First-principles data

compound	space group	functional	remark	result	experimental value
MAB phase Mn2AlB2	Cmmm	r2SCAN, at 300 K with vibrations	-	mean atomic volume at T = 300 K (r²SCAN, lattice vibrations included) 9.76 Å³ per atom	volume 9.35 Å³/atom (diffraction)
Pd5Al2	Ibam	DFT-r2SCAN	-	magnetic moment 0.00 μB per atom	-
V3S	I-42m	DFT-r2SCAN	-	average volume per atom 12.5 Å³ per atom	volume 12.86 Å³/atom (diffraction)
(111)-oriented Zr3HgO surface	Pm-3m	DFT-PBEsol	-	vacuum work function 4.22 eV	-
Au4In3Sn	Pmm2	r2SCAN+rVV10	-	plasma frequency ωp along a 7.15 eV; b-axis plasma frequency 7.30 eV; ħω_p,c 5.93 eV; maximum directional plasma frequency ωp,max 7.30 eV	-
Tb2Sn2O7	Fd-3m	r2SCANh	4f levels left out	computed energy band gap 4.53 eV	-
Ni2Si(P2O7)2	C2/c	r2SCAN+U	-	shear modulus μ 53 GPa; Young modulus 130 GPa	-
chalcopyrite CuAlSe2	-	derived from AMSET without the carriers' screening of phonons (r2SCAN's bands fitted to HSE06's, with spin-orbit coupling), and from the phonons' Boltzmann equation (r2SCAN)	-	figure of merit zT at 600 K and optimal hole doping, with κl scaled from its 300 K value 0.306	-
Zr3ZnO	Cmcm	r2SCAN+rVV10	-	K0 147 GPa	-
LiMn16O32	Pm	r2SCAN+U	-	shear modulus μ 50 GPa; Young modulus 134 GPa	-
NbPdSi	Pnma	DFT-r2SCAN	-	ΔEf -0.71 eV atom⁻¹	-
SnH4	C2/c	DFT-HSE06	-	computed minimum direct band gap 6.35 eV; computed Eg^SOC 5.94 eV	-
(211)-oriented SrGa2Te4 surface	I-4	DFT-r2SCAN	-	specific surface energy 0.37 J/m2	-
(102)-oriented BaPd2InSn surface	P4/nmm	DFT-r2SCAN	-	specific surface energy 0.81 J/m2	-
Heusler Ni2VAl	-	DFT-r2SCAN	-	minimum principal-axis plasma energy ħω_p,min 3.57 eV; Ep,mid/Ep,max of the three principal plasma energies 1; solar absorptance αs (flat surface) 45 %; visible light transmission (VLT) at 10 nm film thickness 15 %; Q_LSP (−ε′/ε″) at 633 nm 0.00; optical reflectivity at a wavelength of 633 nm 46 %	-
Mg2Ge2As3P	C2	DFT-r2SCAN	-	ΔEf -0.37 eV atom⁻¹	-